Calculated properties

We ran revTPSS on NaCu2LaP2 (P-3m1) and found that its near-Fermi-level density of states (DOS, window half-width ≈ 0.2 eV) is 0.142 states/eV per atom. We ran GGA-PBEsol on Ti2NiAl3 (R-3m) (in the unit cell of Hf2NiAl3) and found that its polycrystalline shear wave velocity is 4.344 km s⁻¹ and its elastic-constant Debye temperature TD is 566.1 K. We ran r²SCAN on SnCdSeTe (Pmmm) (2 GPa) and found that its R(589 nm) is 48.40 %, its refractive index at a wavelength of 589 nm is 2.879, its optical constant k at λ = 589 nm is 2.697, its refractive index at a wavelength of 193 nm is 1.195 and its optical constant k at λ = 193 nm is 1.658. When TaNbPt3 (P4mm) is calculated with PET-OMat-S (machine-learned potential) (remark: without LO-TO splitting), the ω_max(Γ) is 222 cm^-1. We ran TPSS on CsKNaYCl6 (F-43m) (remark: doubtful) and found that its orientationally averaged effective hole mass (harmonic average) is 1.819 mₑ. When La5LuSb6 (C2/m) is calculated with GGA-PBEsol, the volume is 32 Å³/atom. We ran GGA-PBEsol on FeAu (R-3m) and found that its net spin moment is 1.4 Bohr magnetons per atom. When Ba2PtCu (R3m) is calculated with HSE06, the volume is 38 Å³/atom. When Ta3Ir4Al (P4/mmm) is calculated with PBEsol+SOC, the near-Fermi-level density of states (DOS, window half-width ≈ 0.2 eV) is 0.629 states/eV per atom. We ran r2SCAN+D4+SOC on C6H6N2O2Te (P-1) and found that its CBM effective mass is 2.19 mₑ. We ran TM on CrAu5 (Cmmm) (-3.6% uniaxial deformation along [010], cell otherwise fixed) and found that its near-Fermi-level density of states (DOS, window half-width ≈ 0.2 eV) is 0.410 states/eV per atom, its spin polarization near the Fermi level is 1.01 % and its maximum local spin moment is 3.650 μB. When CsAlS2 (C2/c) is calculated with r²SCAN, the E_f is -1.6 eV atom⁻¹. We ran HSE06 on MnTiCl6 (R-3) and found that its volume is 23 Å³/atom. We ran GGA-PBEsol on AlB2-type plutonium diboride (uniaxial [0001] strain of +1%) (remark: not the ground state) and found that its near-Fermi-level density of states (DOS, window half-width ≈ 0.2 eV) is 1.769 states/eV per atom, its average electron speed at the Fermi level is 1.356 10⁵ m/s, its spin polarization near the Fermi level is 71.43 %, its maximum local spin moment is 3.644 μB, its energy difference ΔE with respect to the unstrained lattice is 1.154 meV atom⁻¹ and its stress along the uniaxial loading direction (positive for tension) is 3.002 GPa. We ran mBEEF on V5CoSi2 (P-4m2) and found that its near-Fermi-level density of states (DOS, window half-width ≈ 0.2 eV) is 0.727 states/eV per atom. We ran r²SCAN on MnPt3 (P6_3/mmc) and found that its volume is 15 Å³/atom. Experimentally, MnPt3 (Pm-3m) has a volume of 14.80 Å³/atom (diffraction).